When HgZn3Se2Te2 [P3m1] (ε_[11-20] = +3%, uniaxial) is calculated with r²SCAN, the cell volume per atom is 27.5 Å^3/atom.
We ran GGA-PBEsol on Pt3Ag [Cmmm] and found that its cell volume per atom is 15.3 Å^3/atom. Measurements on Pt3Ag (Pm-3m) find a volume of 14.83 Å³/atom (diffraction).
When Ti5HfN6 [P-3m1] is calculated with GFN1-xTB (tight binding), the cell volume per atom is 9.3 Å^3/atom.
We ran r²SCAN on ZnIn2ZrN4 [I-4] and found that its cell volume per atom is 14.6 Å^3/atom.
When BaAgS2 [P4/mmm] is calculated with r2SCAN-L, the cell volume per atom is 26.1 Å^3/atom.
We ran SG4 on TaPd [P4/mmm] and found that its cell volume per atom is 15.8 Å^3/atom.
When AgCu5 [Pmmm] is calculated with BEEF-vdW, the cell volume per atom is 13.4 Å^3/atom.
When AcCuF6 [C2/m] (P = 2.5 GPa) is calculated with SevenNet-0 (machine-learned potential), the cell volume per atom is 12.6 Å^3/atom.
When ordered TiSb0.5P0.5 [P6_3/mmc] is calculated with LDA, the cell volume per atom is 17.2 Å^3/atom.
When hcp Au is calculated with r2SCAN+D3(BJ), the cell volume per atom is 17.2 Å^3/atom. Experimentally, it has a volume of 17.77 Å³/atom (diffraction).
We ran MACE-MPA-0 (machine-learned potential) on IrCuAl2 [P-6m2] and found that its cell volume per atom is 14.0 Å^3/atom.
When WTi3CN [Amm2] is calculated with optB88-vdW, the cell volume per atom is 12.6 Å^3/atom.
We ran r²SCAN on half-Heusler TaIrGe and found that its cell volume per atom is 17.9 Å^3/atom.
When HfSiC2 [P6_3mc] is calculated with r²SCAN, the cell volume per atom is 13.1 Å^3/atom.
We ran GGA-PBEsol on Mg2ZrSO3 [Cm] and found that its cell volume per atom is 14.8 Å^3/atom.
We ran LDA on TiRuGe [P6_3/mmc] and found that its cell volume per atom is 14.0 Å^3/atom.